Benchmark for TlC3H2Se (P-1)

### Volume
| source | value | notes |
|---|---|---|
| experiment | 15.24 Å³/atom | 298 K, diffraction |
| DFT (r2SCAN) | 15.75 Å³/atom | calculated |